{"compound": "NaBiTi2O6", "space_group": "R3", "system": "In substituting for Ti (3-fold site), 1 in 8", "method": "DFT (PBEsol)", "calculated largest eigenvalue gap in the neighborhood of the Fermi level [eV]": 2.375, "calculated HOMO-LUMO gap [eV]": 0.050, "measured": "undoped Na0.5Bi0.5TiO3 (alloy, R3c): optical gap = 3.03 eV (ceramic, UV-visible)"}
{"compound": "CoTi3", "space_group": "Pm-3m", "method": "RPBE", "remark": "doubtful: the cell and its end members may not have kept one structure", "enthalpy of mixing ΔH_mix with respect to pure Fm-3m titanium and Fm-3m cobalt [meV per atom]": -50.03}
{"compound": "Hf5C2N3", "space_group": "C2/m", "method": "DFT (PBEsol)", "density of electronic states g(E) within roughly 0.4 eV on either side of the Fermi level [states/eV per atom]": 0.221}
{"compound": "α-germanium (111) surface", "system": "16.6 Å film, hydrogen-capped", "method": "HSE06 hybrid DFT", "electron affinity [eV]": 3.9}
{"compound": "PbGe", "space_group": "F-43m", "system": "(110) surface, 9.1 Å film", "method": "DFT (PBE)", "remark": "doubtful", "density of electronic states g(E) within roughly 0.2 eV on either side of the Fermi level [states/eV per atom]": 0.177}
{"compound": "Pt2Pd4Si3", "space_group": "Amm2", "system": "Zn substituting for Pd (site 1 of 3), 1 in 16", "method": "DFT (PBEsol)", "density of electronic states g(E) within roughly 0.4 eV on either side of the Fermi level [states/eV per atom]": 0.167}
{"compound": "Ag5Bi", "space_group": "R32", "method": "PET-OMat-S (machine-learned potential)", "G_VRH [GPa]": 17.51, "aggregate Young's modulus Y (VRH) [GPa]": 48.44, "stiffness matrix element C11 [GPa]": 85.35, "stiffness matrix element C12 [GPa]": 59.39, "stiffness matrix element C13 [GPa]": 57.10, "stiffness matrix element C33 [GPa]": 106.2}
{"compound": "Al2B3P5", "space_group": "Cm", "system": "(010) surface, 5.1 Å film", "method": "DFT (PBEsol)", "VBM depth below vacuum [eV]": 5.1}
{"compound": "Sn3GeTe2Se2", "space_group": "Cm", "method": "DFT (PBE)", "remark": "doubtful: it includes the strain energy of another functional's geometry", "formation energy [eV atom⁻¹]": -0.3}
{"compound": "In3Sb2P", "space_group": "I-4m2", "method": "DFT (PBE)", "Γ-point frequency of the computational cell's topmost phonon branch [1/cm]": 253.9}
{"compound": "wolframite-type scandium tantalate (001) surface", "space_group": "P2/c", "system": "5.2 Å film", "method": "DFT (PBE)", "surface energy σ [J m⁻²]": 1.1}
{"compound": "Sn2CuAg5", "space_group": "Pm", "method": "DFT-LDA", "remark": "doubtful: it includes the strain energy of another functional's geometry", "formation energy [eV atom⁻¹]": 0.0}
{"compound": "AlScN2 (010) surface", "space_group": "Cm", "system": "10.2 Å film", "method": "DFT (PBEsol)", "average nearest-neighbour interatomic distance [Å]": 1.910, "slab thickness between the outermost nuclei [Å]": 8.827, "separation of the closest pair of atoms [Å]": 1.827}
{"compound": "Co2NiSi6", "space_group": "P-3m1", "system": "neutral Ni vacancy, 36-atom cell, from the pure elements", "method": "PET-OMat-S (machine-learned potential)", "formation enthalpy [eV]": 2.4}
{"compound": "WRu2Zr3Si3", "space_group": "Amm2", "method": "DFT (PBE)", "density of electronic states g(E) within roughly 0.4 eV on either side of the Fermi level [states/eV per atom]": 0.397}
{"compound": "MoWSe4", "space_group": "Pmmn", "system": "free-standing 2D crystal, 5 layers", "method": "MACE-MPA-0+D3(BJ) (machine-learned potential)", "cleaving energy [J m⁻²]": 0.5}
{"compound": "SiO2", "space_group": "Cc", "system": "(010) surface, 13.2 Å film", "method": "PET-OMat-S (machine-learned potential)", "surface energy σ [J m⁻²]": 1.8, "measured": "SiO2 (phase not stated): mean surface energy = 0.307 J/m² (silica)"}
{"compound": "rutile stannic oxide (100) surface", "system": "7.2 Å film", "method": "DFT-LDA", "VBM depth below vacuum [eV]": 8.1, "measured": "SnO2 (rutile, P42/mnm): ionisation energy = 8.5 eV"}
{"compound": "AlPd4RuI2", "space_group": "I4/mmm", "system": "neutral vacant aluminum site (Va(Al)), 32-atom cell, from the pure elements", "method": "PBE+D3(BJ)", "formation enthalpy [eV]": 4.5}
{"compound": "wurtzite aluminum nitride (10-10) surface", "space_group": "P63mc", "system": "8.1 Å film", "method": "RPBE", "VBM depth below vacuum [eV]": 5.5, "measured": "AlN (P63mc): ionisation energy = 9.5 eV (air-exposed epitaxial film, unchanged after sputter and anneal, synchrotron ARUPS)"}
{"compound": "elemental silver (10-11) surface", "space_group": "R-3m", "system": "12.3 Å film", "method": "DFT (PBE)", "calculated band gap [eV]": 0.0, "measured": "bulk Ag (phase not stated): band gap = 0 eV (a metal, no gap)"}
{"compound": "Ge2Bi3SbTe8", "space_group": "Pm", "system": "free-standing 2D crystal, 2 layers", "method": "r²SCAN+rVV10", "remark": "doubtful", "electron affinity [eV]": 4.2}
{"compound": "Sc2YN3 (001) surface", "space_group": "Cmcm", "system": "7.0 Å film", "method": "MACE-MPA-0 (machine-learned potential)", "surface energy σ [J m⁻²]": 1.1}
{"compound": "InP", "system": "(110) film, about 10 Å thick, with Ga for the outermost In", "method": "DFT (PBE)", "electron work function [eV]": 5.0}